DFT results

HSE06 gives BiAl2SbTe4 (space group No. 10) (at a pressure of 3 GPa) a lowest optical-branch frequency at the BZ center (negative for an imaginary mode) of -39.64 1/cm. rVV10 gives BiScSb2Se2Te4 (space group No. 6) ((010)-plane biaxial strain: +1.5%) (remark: without LO-TO splitting) a top zone-centre optical mode of 210 1/cm. GAM predicts that monoclinic AgCNS ([010], [100] shear strain component = +4.5%) has a mean high-frequency relative permittivity of 4.327 and a long-wavelength index of refraction (isotropic average) of 2.080. HSE06 gives LaAlSeS (space group Pm) a minimum first-shell coordination distance d_min of La of 3.046 Å and a maximum first-shell bond length around lanthanum of 3.197 Å. DD-PBE0 predicts that double perovskite TaAlSr2O6 (at a pressure of 10 GPa) has a calculated bandgap energy of 5.81 eV. LDA gives Ge6SiC (space group No. 156) ((0001)-plane biaxial strain: -0.75%) a mean density of states in a window of roughly ±0.2 eV centred on EF of 0.092 states/eV per atom. r2SCAN+rVV10 gives ordered WOI3.5Br0.5 (space group No. 1) a volume of 30.4 Å³/atom. HSE06 predicts that AlGaPN (space group No. 115) (remark: doubtful) has a calculated min. direct gap of 0.467 eV. When Cu2ScIn (Fm-3m) is measured, the volume is 16.09 Å³/atom (diffraction). HSE06 predicts that Cu2ScIn (space group No. 71) has a volume of 16.4 Å³/atom. MS-B86bl gives Mn2V (space group No. 12) (remark: doubtful: it includes the strain energy of another functional's geometry) a heat of formation of -0.02 eV per atom. r²SCAN gives KHF (space group No. 12) a volume of 17.7 Å³/atom. r2SCAN+rVV10 gives InAlSe2 (space group C2/c) a harmonic mean of the directional hole effective masses of 0.417 m0. r²SCAN predicts that Sr2PdH4 (space group I4/mmm) (remark: without LO-TO splitting) has a top zone-centre optical mode of 1807 1/cm. HSE06 predicts that Cs2MoOF5 (space group I4mm) (-3.6% biaxial strain in the (001) plane) has an ε⊥ (normal to the (001) plane) of 3.896 %. MS-B86bl gives TaGaO4 (space group No. 216) an effective mass of electrons of 0.82 m0. BEEF-vdW predicts that ZrSeTe (space group No. 164) has a lowest optical-branch frequency at the BZ center (negative for an imaginary mode) of 14.70 1/cm. PBEsol gives LuGeBi (space group Cmcm) an incompressibility of 71 GPa. Measurements on unstrained GaNb2C (P63/mmc) find a = 3.13, c = 13.56 Å and a density of 7.73 g/cm³ (theoretical density from lattice parameters). r²SCAN gives GaNb2C MAX phase (space group No. 194) ((10-10)-plane biaxial strain: +1.6%) a lattice constant c of 13.77 Å, a mass density of 7.539 g cm⁻³, a mean nearest-neighbour (NN) spacing of 2.348 Å, a minimum first-shell coordination distance d_min of Nb of 2.178 Å, a maximum first-shell bond length around niobium of 2.202 Å and an ε⊥ (normal to the (10-10) plane) of -1.182 %. r²SCAN predicts that BeZn3S4 (space group P-43m) has a volume of 18.2 Å³/atom. HSE06 gives WCs2O2S2 (space group No. 15) a calculated min. direct gap of 3.837 eV. r2SCAN+D3(BJ) predicts that Al3GaTeSe2S (space group Pm) has a mass density of 3.768 g cm⁻³, a mean nearest-neighbour (NN) spacing of 2.427 Å, a lattice parameter along the a axis of 6.532 Å, a lattice parameter b of 3.787 Å, a lattice constant c of 8.630 Å and a conventional unit-cell parameter β of 104.8 deg. r2SCAN+D4 gives InAl3N3Sb (space group P3m1) (remark: doubtful: it includes the strain energy of another functional's geometry) a heat of formation of -0.64 eV per atom. HSE06 gives Sc6O (space group No. 162) (at a pressure of 0.5 GPa) a lowest optical-branch frequency at the BZ center (negative for an imaginary mode) of 145.0 1/cm. MACE-MPA-0 (machine-learned potential) gives AlNi3 (space group No. 139) a volume of 11.4 Å³/atom.